Calculated properties

compound	symmetry	system	functional	remark	computed band gap E_g [eV]	measured
β-ZrSi	Cmcm	+3% biaxial strain in the (010) plane, other dimensions held	HISS	-	0.00	unstrained ZrSi (B27, Pnma): band gap = 0 eV (metallic, no gap)
tetragonal NaBa₄CuC₂O₁₀	No. 121	under 6 GPa pressure	vdW-DF-C09	-	1.19	-
CaGeS2	Pm	on the lattice of CaGeSe2	evGW0@PBEsol	-	1.38	-
chalcopyrite AgAlSe2	I-42d	at 2 GPa	HISS+SOC	-	2.84	AgAlSe2 (chalcopyrite, I-42d) at ambient pressure: band gap = 2.55 eV
Cs2PuCl6	P-3m1	+2.4% biaxial strain in the (11-20) plane, other dimensions held	HSE	-	3.07	-
orthorhombic YAgSSe	No. 35	-	HSE	-	1.85	-
orthorhombic Al₆ZrSn	No. 38	-	r²SCAN	-	0.00	-
tetragonal ordered SnS₀.₇₅Se₀.₂₅	No. 123	constrained to the Pb₄S₃Se lattice	MGGAC	-	0.00	SnS0.75Se0.25 (alloy, orthorhombic, Pnma): smallest direct gap = 1.2 eV (film, UV-Vis transmission)
tetragonal ZrTa₂Ru	No. 99	-	optPBE-vdW	-	0.00	-
trigonal BaCa₂Bi₂	No. 164	-	r²SCAN	-	1.46	-
Be2TeS	P2/m	-	HSE06+D3	-	2.59	-
trigonal Mg₂SiO₄	No. 164	biaxial ε_∥ = +1.5%, (0001) plane	DSH	-	8.66	unstrained Mg2SiO4 (forsterite, Pnma): band gap = 8.4 eV (single crystal)
orthorhombic InAl₂BAs₄	No. 38	constrained to the InAl₂BP₄ lattice	r²SCAN	-	0.34	-
tetragonal HfCr₅Ga₂	No. 115	-	r²SCAN	-	0.00	-
orthorhombic CrNi₅	No. 65	constrained to the WNi₅ lattice	HSE	doubtful: the cell isn't fully relaxed	0.00	-
orthorhombic MgSiPBi	No. 24	-	evGW@r2SCAN	-	0.96	-
W3Mo5	C2	-	GGA-PBEsol	-	0.00	-
cubic RuCuGaAl	No. 216	-	HSE03	-	0.00	-
trigonal BaMgAg₂Al₂	No. 164	-	r2SCAN-L	-	0.00	-
Li2Ta2SeS3	P3m1	+0.75% uniaxial strain along [1-100]	r²SCAN	-	0.83	-
orthorhombic ordered Sc₀.₇₅Ga₀.₂₅N	No. 65	biaxial ε_∥ = -0.5%, (010) plane	WC	-	0.44	-
cubic HfCu₄Pt	No. 216	-	HSE	-	0.00	-
α-PbO	-	uniaxial strain ∥ [100]: +1.6%, transverse dimensions constant	CAM-B3LYP	-	4.64	unstrained PbO (α-PbO litharge, tetragonal, P4/nmm): band gap = 1.92 eV
Mg5PdSn	P4/mmm	-	r²SCAN	-	0.00	-
Sn2Cd3STe4	R3m	-	DSH	-	0.90	-
trigonal ordered In₀.₅Ga₀.₅P₀.₅Sb₀.₅	No. 156	applied [0001]–[11̄00] shear of +2.25%	SCAN	doubtful: the gap is so narrow that the bands may be crossed or inverted	0.13	-
PtNi3Si2	P4mm	-	PBEsol+DMFT	-	0.00	-
tetragonal Ba₂MgAl₇	No. 115	constrained to the Ba₂ZnAl₇ lattice	OFR2	-	0.00	-
tetragonal ordered Na₂Se₀.₅S₀.₅	No. 123	-	LC-ωPBE	-	7.95	-
monoclinic YInGe₂O₇	No. 5	-	HISS	-	5.79	-
Y6WO12	R-3	-1.2% uniaxial strain along [0001]	rMGGAC	-	3.78	-
orthorhombic Sb₃GaN₂As₂	No. 38	constrained to the In₃GaN₂As₂ lattice	DFT-LDA	-	0.00	-